First-principles data

Task: estimate the optB86b-vdW result for CoSi in Pnma (+1% uniaxial strain along [010], other dimensions held).
Answer: density of states within about 0.2 eV of the Fermi level 0.601 states/eV per atom

Q: What does LDA (VWN) give for Zn2PtAg in Pmmm?
A: The density of states within about 0.2 eV of the Fermi level is 0.308 states/eV per atom and the mean Fermi velocity is 9.303 10⁵ m/s.

Task: estimate the LDA result for hexagonal SnFe3 ([11-20], [0001] shear strain component = +3.6%).
Answer: density of states within about 0.2 eV of the Fermi level 0.645 states/eV per atom, spin polarisation near the Fermi level -20.07 % and largest spin moment on one atom 2.538 μB
Measurements on unstrained SnFe3 (P63/mmc) find an ordered moment of 2.2 μB (for Fe, saturation magnetisation).

Task: estimate the optPBE-vdW result for Y2Ga in I4/mmm.
Answer: density of states within about 0.2 eV of the Fermi level 0.931 states/eV per atom and mean Fermi velocity 2.624 10⁵ m/s

Task: estimate the r2SCAN result for TaWAs2 in Imm2.
Answer: density of states within about 0.2 eV of the Fermi level 0.339 states/eV per atom, mean Fermi velocity 5.188 10⁵ m/s, shear modulus (Hill average) 109.0 GPa, Young's modulus (Hill average) 277.3 GPa, Poisson's ratio (Hill average) 0.272 and longitudinal speed of sound in a polycrystal 5.228 km/s

Q: What does LDA give for CaAgCuSi2 in I-4m2 (at 1.5 GPa)?
A: The density of states within about 0.2 eV of the Fermi level is 0.267 states/eV per atom.

Task: estimate the r2SCAN+SOC result for PbRb4P2 in #166.
Answer: density of states within about 0.2 eV of the Fermi level 1.137 states/eV per atom

Q: What does HSE06 give for GaIrSr2 in #160?
A: The density of states within about 0.2 eV of the Fermi level is 0.575 states/eV per atom.